rhombohedral NaGdS2 [R-3m, no. 166]; LDA; net spin moment 1.75 μB per atom [lab value: saturation moment per atom = 1.8 μB (powder, 0.5 K, SQUID magnetometry)]
Rh2CoPtAl4 [R-3m]; PBEsol (remark: without LO-TO splitting); highest-frequency Γ mode without LO–TO splitting 345 1/cm
Fe2MnPd [Fm-3m]; PBEsol; Debye temperature from elastic constants 379.5 K
cubic ZnCuIrFe [F-43m, no. 216]; PBEsol; mean Fermi velocity ⟨v_F⟩ 3.117 10⁵ m/s; spin polarisation of the electronic states near the Fermi level -57.13 %; largest single-site spin moment (m_max) 2.749 μB
V3WC4 [P4/mmm]; HSE06; lowest ω_opt(Γ) (< 0 if imaginary) 139.7 1/cm
orthorhombic IrRuY [Imma, no. 74]; MS-PBEl (remark: doubtful: it includes the strain energy of another functional's geometry); formation energy per atom -0.55 eV atom⁻¹
cubic Cu5Lu; PBEsol (remark: without LO-TO splitting); highest-frequency Γ mode without LO–TO splitting 336 1/cm
trigonal ZrHf4S6Se4 [P3m1, no. 156], at 2 gigapascals; PBEsol; computed band gap 0.38 eV
V2W7 [P-3m1]; r2SCAN; cell volume per atom 15.4 Å^3/atom
rhombohedral MgIrSrBa [R3m, no. 160], under biaxial strain of -2.4% in the (0001) plane; OFR2 (remark: doubtful); mean Fermi velocity ⟨v_F⟩ 3.145 10⁵ m/s
wadsleyite (Mg2SiO4) [Imma, no. 74], under biaxial strain of +1.2% in the (001) plane; r2SCAN; d_max from Si to its first coordination shell 1.712 angstrom; perpendicular strain ε_⊥ along the (001) normal -0.865 %
V5Cr3 [P4/mmm], -1% uniaxial strain along [110]; r2SCAN; mean transverse strain ε_trans 0.541 %
orthorhombic ZnCu2Au6 [Fmmm, no. 69]; r²SCAN+rVV10; cell volume per atom 15.5 Å^3/atom
orthorhombic RuTi3 [Immm, no. 71]; PBEsol; formation energy per atom -0.41 eV atom⁻¹
monoclinic MnCa2S3 [C2/m, no. 12]; PET-OMat-S (machine-learned potential); formation energy per atom -1.59 eV atom⁻¹
tetragonal RaLi2SiSe4 [I-42m, no. 121]; PBEsol; computed band gap 1.91 eV
cubic YCaSe2 [Fd-3m, no. 227]; PBEsol; cell volume per atom 23.9 Å^3/atom
trigonal Zn3Cd4MgS8 [P3m1, no. 156]; LDA (remark: doubtful: it includes the strain energy of another functional's geometry); formation energy per atom -0.89 eV atom⁻¹
monoclinic PdCoB2 [P21/c, no. 14]; BEEF-vdW; density of states within about 0.4 eV of the Fermi energy 0.467 states/eV per atom
cubic CrPbCs2Cl6 [Fm-3m, no. 225], ferromagnetic configuration; LDA; computed band gap 0.00 eV
SnSi4 [I41/amd], on the lattice of GeSi4; r2SCAN; G_H 55.06 GPa; E_Hill 143.6 GPa; stiffness matrix element C11 205.1 GPa; stiffness matrix element C12 67.24 GPa; stiffness matrix element C13 95.11 GPa
CaLi4P2 [R-3m]; r2SCAN; CBM effective mass 0.45 m_0
tetragonal NbHfPbSrO6 [P4/nmm, no. 129]; v2-sregTM; density of states within about 0.4 eV of the Fermi energy 0.357 states/eV per atom
tetragonal Rb2TeCl4Br2 [I4/mmm, no. 139]; PBEsol; cell volume per atom 30.8 Å^3/atom
trigonal ZnBePbSe3 [P3m1, no. 156]; PET-OMat-S (machine-learned potential); stiffness matrix element C11 66.40 GPa; stiffness matrix element C12 30.18 GPa; stiffness matrix element C13 23.31 GPa; stiffness matrix element C33 73.17 GPa; stiffness matrix element C44 -31.61 GPa
rhombohedral TiV4C5 [R-3m, no. 166]; PBEsol; density of states within about 0.2 eV of the Fermi energy 0.419 states/eV per atom
NbWMoS6 [P3m1]; LDA; computed band gap 0.00 eV
monoclinic Mn5Li7O12 [P2/m, no. 10], -3% biaxial strain in (100), no Poisson relaxation; OFR2; net spin moment 0.50 μB per atom
monoclinic InScSe3 [P21/m, no. 11]; HSE06; computed band gap 1.81 eV
orthorhombic Pb2Sr2NaB3N6 [Fmmm, no. 69]; HSE12; computed E_g (direct) 1.956 eV; direction-averaged hole mass m_h (harmonic mean) 0.499 m_0
Pt5NiZn4 [P4/mmm]; PBEsol+SOC; density of states within about 0.2 eV of the Fermi energy 0.563 states/eV per atom; largest single-site spin moment (m_max) 0.609 μB; highest atom-resolved orbital moment m_L in absolute value 0.036 μB
rhombohedral CrMo2Zr2C5 [R3m, no. 160], under uniaxial strain of -1% in the [0001] direction; PBEsol; computed band gap 0.00 eV